DFT results

With PBE0, we obtain for pseudo-scheelite CsReO4 a calculated least direct gap of 7.11 eV, a density of 4.62 g/cm³ and an energy above competing phases of 8 meV/atom. Experiment gives it a density of 4.99 g/cm³ (orthorhombic H0_4).
Calculations on hafnium platinum silicide (HfPtSi) (space group #216) with HSE06 yield a calculated least direct gap of 2.81 eV.
Calculations on copper cobalt indium selenide (CuCo4InSe8) (space group #216) with HSE06 yield a calculated least direct gap of 1.60 eV.
With HSE06, we obtain for KMn2HTe2 (space group #123) a calculated least direct gap of 1.48 eV.
With HSE06, we obtain for intermetallic Na2InAlSn4 (space group #4) a calculated least direct gap of 0.91 eV.
Calculations on calcium lead titanium oxide (CaPbTi2O6) (space group #31) with r2SCANh yield a calculated least direct gap of 2.95 eV, a calculated band gap with spin-orbit coupling of 2.82 eV, a density of 6.23 g/cm³ and an energy above competing phases of 36 meV/atom.
With HSE06, we obtain for stibiotantalite (TaSbO4) a calculated least direct gap of 4.16 eV. Experiment gives it a band gap of 3.7 eV (powder, diffuse reflectance).
Calculations on barium magnesium fluoride (BaMgF4) (space group #36) with HSE06 yield a calculated least direct gap of 9.34 eV. Experimentally, BaMgF4 (Cmc21) has an optical gap of 9.5 eV (absorption onset from transmission and excitation spectra).
With HSE06, we obtain for Cu2HgSiSe3S (space group #8) a calculated least direct gap of 1.08 eV.
With HSE06, we obtain for BeGeS2Cl2 (space group I41/a) a calculated least direct gap of 4.12 eV.
With HSE06, we obtain for ordered InAs0.25P0.75 (space group #38) a calculated least direct gap of 1.11 eV.
Calculations on barium copper oxide (Ba2CuO3) (space group #71) with r2SCAN+U yield a calculated least direct gap of 1.54 eV and a calculated band gap with spin-orbit coupling of 1.46 eV.
With HSE06, we obtain for (NO)2(B2F7)(BF4) (space group #5) a calculated least direct gap of 5.09 eV.
With r2SCAN, we obtain for YGa3(BO3)3(OH)3 (space group #146) a calculated least direct gap of 5.78 eV.
Calculations on wurtzite MnS with HSE06 yield a calculated least direct gap of 3.93 eV.
Calculations on ScIr(BO3)2 (space group #148) with HSE06 yield a calculated least direct gap of 3.75 eV.